DFT results

compound  symmetry  case  theory  cell volume per atom [Å³ per atom]  experimental value
FeNaO$_2$  R-3m, no. 166  uniaxial [0001] strain of -0.8%  LDA  8.9  unstrained FeNaO2 (Pna21): volume 13.60 Å³/atom (diffraction)
CGa$_2$S  R3m, no. 160  uniaxial [0001] strain of -1%  MS2  16.3  -